We ran N12 on CdLiCsO2 (C2/m) and found that its calculated energy gap is 1.7 eV.

When AgNiZn2 (P4/mmm) is calculated with DFT (PBEsol), the elastic Debye temperature θD is 298.4 K.

When Rh2PtSc (P4/mmm) (pressure: 10 GPa) is calculated with HSE06 hybrid DFT, the electronic DOS in a window of about ±0.2 eV centered on the Fermi energy is 0.541 states/eV per atom and the average band velocity magnitude at EF is 6.275 10⁵ m/s.

When MnMgC2O6 (R-3) ((10-10) plane strained biaxially by -1.5%, remaining dimensions unchanged) is calculated with DFT-LDA, the maximum site-projected spin moment is 4.804 μB.

When TaRuP (F-43m) is calculated with LAK, the hole eff. mass (directional harmonic avg.) is 0.639 mₑ.

When BaSr2NiSi2O8 (P-3m1) is calculated with DFT (PBEsol), the K0 is 114 GPa.

Measurements on PdTiGe (P-62m) find a volume of 15.52 Å³/atom (293 K, diffraction). We ran vdW-DF2 on half-Heusler PdTiGe and found that its mean atomic volume is 19 Å³ per atom.

When NdIrSi3 (I4mm) is calculated with SevenNet-0 (machine-learned potential) (remark: without LO-TO splitting), the ω_max(Γ) is 364 cm^-1.

We ran PET-OMat-S (machine-learned potential) on Ti2SiMoC4 (P3m1) and found that its G_Hill is 58.15 GPa, its Young's modulus (Voigt–Reuss–Hill average) is 157.4 GPa, its elastic constant C11 is 264.7 GPa, its elastic constant C12 is 123.4 GPa, its elastic constant C13 is 134.4 GPa and its elastic constant C33 is 301.7 GPa.

When ordered Mg0.25Zn0.75WO4 (P2) is calculated with r2SCAN meta-GGA, the calculated smallest direct gap is 3.470 eV.

We ran r2SCAN meta-GGA on VTaC2 (Pmmn) and found that its electronic DOS in a window of about ±0.2 eV centered on the Fermi energy is 0.448 states/eV per atom.

When Zn5CuPt2 (I4/mmm) is calculated with MACE-MPA-0 (machine-learned potential), the G_Hill is 43.27 GPa, the Young's modulus (Voigt–Reuss–Hill average) is 117.2 GPa, the elastic constant C11 is 202.1 GPa, the elastic constant C12 is 86.14 GPa, the elastic constant C13 is 117.6 GPa and the elastic constant C33 is 159.9 GPa.